First-principles data

trigonal Ir1 La1 Sn1 (P31m), arsenic at the tin position, 1 out of 9 by GGA-PBEsol → mean density of states in a window of roughly ±0.4 eV centred on EF 0.538 states/eV per atom
orthorhombic Ir1 P1 Te1(010) surface (Pca2_1), slab thickness = 12.1 Å by GW (G0W0 from r²SCAN) → theoretical direct band gap 1.376 eV
tetragonal Hf2 Nb1 Te2 (I4/mmm), neutral hafnium vacancy, 25-atom cell, chemical potentials of the pure elements by PET-OMat-S (machine-learned potential) (remark: doubtful: it includes the strain energy of another functional's geometry) → defect formation enthalpy ΔHf 3.18 eV
orthorhombic Cu7 Ir1 (Pmmm) by HISS → mean density of states in a window of roughly ±0.4 eV centred on EF 0.287 states/eV per atom
trigonal S1 Te5 Zn6 (P31m) by DFT-LDA → direction-averaged hole mass mh (harmonic mean) 0.228 m_e
tetragonal Hg3 Pb1 Se4 (I-42m) by MACE-MPA-0 (machine-learned potential) → maximum zone-centre vibrational frequency of the computational cell 134.4 cm^-1
Li2LaAlO4 (I-42m), Cd substituting for Li, 1 in 8 by GGA-PBEsol (remark: doubtful) → net spin magnetic moment per cell 0.182 Bohr magnetons, largest single-site spin moment (m_max) 0.026 Bohr magnetons
tetragonal Al1 As1 In2 Sb2(100) surface (I-4m2), slab thickness = 6.6 Å by r²SCAN+rVV10 → electron affinity χ 4.60 eV
monoclinic As3 Ba1(100) surface (P2_1/c), slab thickness = 12.9 Å by r2SCAN meta-GGA → surface formation energy 0.39 J/m²
hexagonal Ni1 Sc1 Sn1(10-10) surface (P-62m), slab thickness = 12.3 Å by GGA-PBEsol → surface formation energy 1.64 J/m²
orthorhombic Li1 O3 (Imm2) by r²SCAN+rVV10 → volume 9.1 Å³ per atom; vs lab value: volume = 9.78 Å³/atom (diffraction)
Ba1 Pt1 Si1 Sr1, (11-20) thin film, around 11 Å in thickness, indices relative to the ordered structure's axes, outermost Ba exchanged for K by GGA-PBEsol → work function Φ 2.65 eV
tetragonal Ir4 Ti4 Zr5 (I4/m) by MS1 → theoretical VBM–CBM gap 0.00 eV
monoclinic Ag2 Ge1 S3 (Cc), lead at the silver position (site 1 of 2), 1 out of 12 by HSE06 hybrid DFT → theoretical maximum gap around the Fermi energy 1.125 eV, theoretical occupied-unoccupied gap 0.000 eV; vs lab value: undoped Ag2 Ge1 S3 (Cmc21): band gap = 1.98 eV (optical absorption edge)
Sn3Si5C6Ge2 (R3m), N substituting for C (site 3 of 6), 16.7% N by v2-sregTM → mean density of states in a window of roughly ±0.4 eV centred on EF 0.212 states/eV per atom
tetragonal Ta4 Zr1 (I4/m), scandium at the tantalum position, 1 out of 20 by HSE06 hybrid DFT → mean density of states in a window of roughly ±0.4 eV centred on EF 1.023 states/eV per atom
monoclinic As1 Cd1 Pb1 Sb1 (Cc) by r2SCAN meta-GGA → mean density of states in a window of roughly ±0.4 eV centred on EF 0.125 states/eV per atom
trigonal C4 Hf1 Si1 Ti2(11-20) surface (P3m1), slab thickness = 8.4 Å by r2SCAN meta-GGA → ionization energy 3.92 eV
NdTlS2 (R-3m) by GGA-PBEsol → volume 26.6 Å³ per atom
orthorhombic Bi1 Sb1 Se3 (Pmn2_1), nanosheet, 3 ML by HSEsol (remark: doubtful) → electron affinity χ 4.11 eV
monoclinic Al7 Ni5 Rh2 (P2/m), neutral aluminum vacancy (site 4 of 4), 28-atom cell, chemical potentials of the pure elements by DFT-LDA (remark: doubtful: it includes the strain energy of another functional's geometry) → defect formation enthalpy ΔHf 2.85 eV
rhombohedral Ba8 Cu1 Pd3 (R-3m), indium at the palladium position, 1 out of 6 by r²SCAN+rVV10 → mean density of states in a window of roughly ±0.4 eV centred on EF 0.855 states/eV per atom
C15 TiCo2 (Fd-3m), potassium at the titanium position, 1 out of 8 by vdW-DF2 → mean density of states in a window of roughly ±0.4 eV centred on EF 1.533 states/eV per atom
Sr2Pd2Bi3 (C2/m) by r²SCAN+SOC → mean density of states in a window of roughly ±0.2 eV centred on EF 0.488 states/eV per atom